Computed values

formula & symmetry & case & method & cell volume per atom [Å³/atom] & observed \\
\hline
Li3BiO4 & I-43m & - & DFT-HSE06 & 10.2 & - \\
In5P2AsSb2 & I-4m2 & - & PET-OMAD-S+D3(BJ) (machine-learned potential) & 28.5 & - \\
TaMo2PtSe8 & P2/m & - & rev-vdW-DF2 & 21.2 & - \\
RuCo2GeSi2 & Amm2 & +1% uniaxial strain along [001] & DFT-r2SCAN & 11.8 & - \\
montroydite (HgO) & Pnma & - & r2SCAN+D3(BJ) & 16.1 & volume 16.07 Å³/atom (diffraction) \\
Nb4Cu3 & P6/mmm & - & HISS & 15.2 & - \\
Ga6Al2Se5S3 & P3m1 & 2 GPa & r2SCAN+D3(BJ) & 22.1 & - \\
Ir3Fe3Pd & Cmcm & - & PET-OMat-S (machine-learned potential) & 13.6 & - \\